Calculated properties

H<sub>2</sub>O (space group I4<sub>1</sub>/amd, no. 141) by r²SCAN+rVV10 -> volume 6.1 Å³ per atom; vs experiment: volume = 6.20 Å³/atom (diffraction)
cubic Ca<sub>3</sub>PCl<sub>3</sub> by r²SCAN+rVV10 -> volume 25.8 Å³ per atom; vs experiment: volume = 26.22 Å³/atom (diffraction)
ScAg<sub>2</sub> (space group I4/mmm, no. 139) by GGA-PBEsol -> volume 18.0 Å³ per atom
KCu<sub>2</sub>S<sub>2</sub> (space group C2/m, no. 12) by GGA-PBE -> volume 20.0 Å³ per atom
YAcF<sub>6</sub> (space group Pm-3, no. 200) by r²SCAN -> volume 12.2 Å³ per atom
NbPtGe (space group Pnma) by GGA-PBEsol -> volume 15.7 Å³ per atom
KFeSe<sub>2</sub> (space group C2/c, no. 15) by r²SCAN+rVV10 -> volume 27.0 Å³ per atom
LiMgCdSn (space group F-43m, no. 216) by GGA-PBEsol -> volume 20.4 Å³ per atom
Sr4SnO6 (space group R-3c) by r²SCAN -> volume 15.5 Å³ per atom
LaAu2Si2 (space group I4/mmm) by r²SCAN -> volume 20.2 Å³ per atom; vs experiment: volume = 19.15 Å³/atom (diffraction)
RbSbSe<sub>2</sub> (space group P-1, no. 2) by r²SCAN+rVV10 -> volume 35.1 Å³ per atom
Na3GaAl2F12 (space group C2) by r²SCAN -> volume 13.5 Å³ per atom
Cs<sub>2</sub>WO<sub>4</sub> (space group Pnma, no. 62) by r²SCAN -> volume 23.5 Å³ per atom
AgGaSiSe4 (space group I-4) by r²SCAN -> volume 25.0 Å³ per atom
Sn<sub>2</sub>TeBr<sub>2</sub> (space group P-3m1, no. 164) by r²SCAN+rVV10 -> volume 33.1 Å³ per atom
CdIn<sub>3</sub> (space group Pm-3m, no. 221) by r²SCAN -> volume 25.2 Å³ per atom
HgZn<sub>2</sub>S<sub>3</sub> (space group Cc, no. 9) by r²SCAN+rVV10 -> volume 21.2 Å³ per atom
Hf2N2Te (space group P-3m1) by r²SCAN -> volume 16.4 Å³ per atom
Pb2YSbO6 (space group R3) by r²SCAN -> volume 14.6 Å³ per atom; vs experiment: Pb2YSbO6 (C2/c): volume = 14.33 Å³/atom (300 K, diffraction)
RhTeCl (space group C2/m) by r²SCAN+rVV10 -> volume 23.3 Å³ per atom
PtGeSe (space group P2<sub>1</sub>3, no. 198) by r²SCAN -> volume 18.6 Å³ per atom; vs experiment: PtGeSe (Pca21): volume = 18.24 Å³/atom (diffraction)
Li<sub>2</sub>SnGeS<sub>4</sub> (space group I-42m, no. 121) by r²SCAN+rVV10 -> volume 20.1 Å³ per atom
TbRhIn (space group P-62m, no. 189) by r²SCAN -> volume 21.1 Å³ per atom; vs experiment: volume = 21.02 Å³/atom (diffraction)
Na<sub>4</sub>O(O<sub>2</sub>) (space group P2/m, no. 10) by r²SCAN+rVV10 -> volume 14.4 Å³ per atom
V<sub>2</sub>O<sub>5</sub> (space group P4/n, no. 85) by r²SCAN -> volume 12.6 Å³ per atom; vs experiment: V2O5 (Pmmn): volume = 12.91 Å³/atom (diffraction)
AuSbO<sub>4</sub> (space group Cmmm, no. 65) by r²SCAN+rVV10 -> volume 13.8 Å³ per atom
CaPd5 (space group P6/mmm) by r²SCAN+rVV10 -> volume 17.6 Å³ per atom; vs experiment: volume = 16.15 Å³/atom (diffraction)
RbTeO<sub>2</sub>F (space group Cm, no. 8) by r²SCAN -> volume 19.7 Å³ per atom
Mo3Ir (space group Pm-3n) by r²SCAN -> volume 15.3 Å³ per atom
ScPtH<sub>3</sub> (space group Cmcm, no. 63) by r²SCAN -> volume 9.0 Å³ per atom
B<sub>2</sub>O<sub>3</sub>-I by HSE -> volume 9.5 Å³ per atom; vs experiment: volume = 9.05 Å³/atom (diffraction)
Zr<sub>2</sub>HS<sub>3</sub>Cl<sub>3</sub> (space group P1, no. 1) by r²SCAN+rVV10 -> volume 23.9 Å³ per atom